Calculated properties

| crystal | space group | system | theory | remark | result | expt. |
|---|---|---|---|---|---|---|
| TiOs2Pb | Fm-3m | - | HISS | - | lowest ω_opt(Γ) (< 0 if imaginary) 175.8 cm^-1 | - |
| WV2 | Fd-3m | - | DFT-PBEsol | - | B0 253 GPa | - |
| Ta₄CN | I4̄m2 | - | SevenNet-l3i5 (machine-learned potential) | - | B0 229 GPa | - |
| ordered Sn₀.₅Ge₂.₅C | R3m | +1.5% biaxial strain in the (0001) plane, other dimensions held | DFT-r2SCAN | - | mean nearest-neighbour distance 2.146 Å; distance from carbon to the closest atom in its first coordination shell 1.520 Å; maximum first-shell bond length around carbon 1.520 Å | - |
| Sr₃Ca₃GeO₈ | C2/m | +3% biaxial strain in the (001) plane, other dimensions held | DFT-HSE06 | - | computed VBM–CBM gap 3.38 eV | - |
| CdIr₂Sn₂ | P3̄m1 | - | MS0 | - | volume per atom 19.0 Å^3/atom | - |
| HfTaB₄ | Pmmm | on the lattice of HfZrB4 | r2SCAN+SOC | - | density of states N(E) averaged over approximately EF ± 0.2 eV 0.252 states/eV per atom | - |
| B₂NP | I4̄2d | at 3 GPa | GFN1-xTB (tight binding) | - | volume per atom 8.6 Å^3/atom | - |
| hR24-WB3 | R-3m | - | BLYP | - | density of states N(E) averaged over approximately EF ± 0.2 eV 0.109 states/eV per atom | - |
| SrCo₂O₃ | Cmmm | - | CHGNet 0.3.0 (machine-learned potential) | doubtful: it relaxed to a cell whose proportions differ from the given one's by over 8%; without LO-TO splitting | highest phonon wavenumber at q = 0 (without LO–TO splitting) 413 cm^-1 | - |
| SrLaAgIn | F4̄3m | - | DFT-PBEsol | - | crystallographic density Dx 6.416 g/cc; mean nearest-neighbour distance 3.355 Å; lattice parameter a 7.748 Å; ⟨d⟩ from the Sr site to its 8 NNs 3.355 Å | - |
| Cs4AuCuAs2 | C2/m | +0.75% uniaxial strain along [100] | DFT-PBEsol | - | computed VBM–CBM gap 0.79 eV | - |
| NbNi₄ | I4/m | - | DFT-PBEsol | - | ρλ perpendicular to the c-axis 12.23 10⁻¹⁶ Ω m²; out-of-plane (c-axis) ρλ product 11.89 10⁻¹⁶ Ω m²; Poisson's ratio (Hill) 0.342; vL (polycrystal) 6.027 km s⁻¹; vt (polycrystal) 2.953 km s⁻¹; θD from elastic constants 435.9 K | - |
| Pb₄GeS₄Se | R3m | - | DFT-PBEsol | - | lowest ω_opt(Γ) (< 0 if imaginary) -26.96 cm^-1 | - |
| MgHfCu2 | P4/mmm | - | DFT-r2SCAN | - | ρab (phonon-limited, 300 K) 23.03 μΩ·cm; e-ph resistivity at room temperature (I ∥ c) 17.09 μΩ·cm; dimensionless electron–phonon coupling λel-ph 0.517; electronic MFP λe (T = 300 K) 5.854 nm | - |
| LuBrI₂ | P2₁/m | -0.75% biaxial strain in the (010) plane | rVV10 | - | energy difference ΔE with respect to the unstrained lattice 0.249 meV/atom; half-trace of the in-plane stress tensor (compression negative) -0.224 GPa | - |
| cubic InN | - | +1.2% biaxial strain in the (001) plane | vdW-DF3-opt1 | - | volume per atom 15.7 Å^3/atom | unstrained InN (P63mc): volume 15.39 Å³/atom (diffraction) |
| ordered Hf₀.₅Zr₀.₅O₂ | C2/m | - | DFT-PBEsol | - | volume per atom 14.1 Å^3/atom | - |
| NaZnAsO₄ | I4̄ | -1% uniaxial strain along [100] | DFT-r2SCAN | - | volume per atom 14.2 Å^3/atom | - |
| Ba3CaFe2O9 | P-3m1 | - | PBEsol+DMFT | - | largest long-lived d-shell local moment in the paramagnetic state 2.882 μ_B; highest instantaneous on-site magnetic moment of the d electrons 3.147 μ_B | - |
| B20 PtAl | P2₁3 | +1.6% biaxial strain in the (111) plane, other dimensions held | DFT-PBEsol | - | lowest ω_opt(Γ) (< 0 if imaginary) 88.55 cm^-1 | - |
| RaCu₂Cl₆ | Immm | - | DFT-PBEsol | - | B0 37 GPa | - |
| Ca₂PH | P3̄m1 | - | DFT-HSE06 | - | ΔHf -0.74 eV/atom | - |
| Lu2TiO5 | Cmcm | - | HISS | - | computed lowest direct band-gap energy E_dir 5.626 eV | - |
| tetrataenite (NiFe) | - | +0.5% biaxial strain in the (110) plane | DFT-r2SCAN | - | lattice parameter a 2.514 Å; unit-cell edge length c 3.545 Å; crystallographic density Dx 8.492 g/cc; mean nearest-neighbour distance 2.502 Å; distance from nickel to the closest atom in its first coordination shell 2.502 Å; maximum first-shell bond length around nickel 2.518 Å | unstrained NiFe (tetrataenite, P4/mmm): density 8.275 g/cm³ (calculated from cell); unstrained NiFe (tetrataenite, tetraauricupride type, P4/mmm): a = 2.533, c = 3.582 Å (primitive tetragonal cell, Z=1) |
| HgSbP | P3m1 | - | DFT-PBEsol | - | B0 47 GPa | - |
| MgCd₂Se₂Te | Cm | on the lattice of MgZn2Se2Te | DFT (LDA) | - | computed VBM–CBM gap 1.11 eV | - |
| NaK3Br4 | Cmmm | - | MS1 | - | harmonic mean of the directional hole effective masses 1.478 m0 | - |
| MgCdAl₄O₈ | F4̄3m | - | DFT-r2SCAN | - | static εr 8.6 | - |
| Sc₃WO | Pm3̄m | - | r2SCAN+D3(BJ) | - | ΔHf -1.15 eV/atom | - |
| AuCu₆Zn | P4/mmm | - | DFT-HSE06 | - | density of states N(E) averaged over approximately EF ± 0.2 eV 0.201 states/eV per atom | - |
| ScRhGe | P6̄2m | - | DFT-PBEsol | - | volume per atom 16.1 Å^3/atom | - |